{"compound": "Ta2NiS5", "space_group": "Cmcm", "method": "PBE0", "a-axis length [Å]": 3.425, "lattice parameter b [Å]": 13.803, "length of lattice vector c [Å]": 15.117, "experiment": "a = 3.415, b = 12.146, c = 15.097 Å (orthorhombic, earlier experimental structure determination, on the paper's own axes)"}
{"compound": "FeB-type TiSi", "method": "PBE", "a-axis length [Å]": 6.536, "lattice parameter b [Å]": 3.645, "length of lattice vector c [Å]": 5.010, "experiment": "a = 6.55, b = 3.64, c = 4.99 Å (published cell of synthetic TiSi, on the paper's own axes)"}
{"compound": "ThCr2Si2-type LaPd2As2", "method": "B3LYP", "a-axis length [Å]": 4.464, "length of lattice vector c [Å]": 10.335}
{"compound": "perovskite RbMnF3", "method": "r2SCAN+U", "a-axis length [Å]": 4.244, "experiment": "a = 4.23 Å (295 K, approximate value)"}
{"compound": "rutile-type FeF2", "method": "vdW-DF-cx", "a-axis length [Å]": 4.658, "length of lattice vector c [Å]": 3.330, "experiment": "a = 4.696, c = 3.308 Å (experiment column)"}
{"compound": "C14 ZrAl2", "method": "optB86b-vdW", "a-axis length [Å]": 5.275, "length of lattice vector c [Å]": 8.734, "experiment": "a = 5.282, c = 8.748 Å (Zn2Mg type)"}
{"compound": "Magnéli phase V4O7", "method": "PBE0", "a-axis length [Å]": 5.524, "lattice parameter b [Å]": 6.833, "length of lattice vector c [Å]": 6.959, "α [°]": 63.46, "angle β between lattice vectors a and c [°]": 71.36, "interaxial angle gamma [°]": 76.33, "experiment": "a = 5.504 Å (four-circle X-ray diffraction, on the paper's own axes)"}
{"compound": "RbCoF3", "space_group": "Pm-3m", "method": "revTPSS", "a-axis length [Å]": 4.137, "experiment": "a = 4.138 Å (cubic perovskite, 298 K)"}
{"compound": "GdPd", "space_group": "Cmcm", "method": "r2SCAN+D4", "a-axis length [Å]": 3.764, "lattice parameter b [Å]": 10.634, "length of lattice vector c [Å]": 4.526, "experiment": "a = 3.736, b = 10.55, c = 4.548 Å (diffraction, on the paper's own axes)"}
{"compound": "K2Mg(CO3)2", "space_group": "R-3m", "method": "B3LYP", "a-axis length [Å]": 5.176, "length of lattice vector c [Å]": 17.836, "experiment": "a = 5.155, c = 17.31 Å (298 K, synchrotron powder XRD)"}
{"compound": "TaPt3", "space_group": "P21/m", "method": "SCAN", "a-axis length [Å]": 4.859, "lattice parameter b [Å]": 5.514, "length of lattice vector c [Å]": 9.261, "angle β between lattice vectors a and c [°]": 100.74}
{"compound": "CsLu7Se11", "space_group": "Cmce", "method": "MS2", "a-axis length [Å]": 15.885, "lattice parameter b [Å]": 13.817, "length of lattice vector c [Å]": 19.473, "experiment": "a = 15.849, b = 13.858, c = 19.509 Å (293 K, diffraction, on the paper's own axes)"}
{"compound": "claudetite (As2O3)", "space_group": "P21/c", "method": "r2SCAN+D4", "a-axis length [Å]": 4.540, "lattice parameter b [Å]": 12.912, "length of lattice vector c [Å]": 6.710, "angle β between lattice vectors a and c [°]": 127.84, "experiment": "a = 4.546, b = 13.001 Å (X-ray diffraction, on the paper's own axes)"}
{"compound": "alpha-Sr3(PO4)2", "space_group": "R-3m", "method": "vdW-DF3-opt2", "a-axis length [Å]": 5.381, "length of lattice vector c [Å]": 19.792, "experiment": "a = 5.39, c = 19.785 Å (diffraction)"}
{"compound": "Bi-I", "method": "optB88-vdW", "a-axis length [Å]": 4.587, "length of lattice vector c [Å]": 12.017, "experiment": "a = 4.546, c = 11.862 Å (α, 298 K, hexagonal cell, average of several determinations)"}
{"compound": "Fe3Al2Si4", "space_group": "Cmcm", "method": "revTPSS", "a-axis length [Å]": 3.626, "lattice parameter b [Å]": 12.078, "length of lattice vector c [Å]": 9.948, "experiment": "a = 3.669, b = 12.385, c = 10.147 Å (293 K, diffraction, on the paper's own axes)"}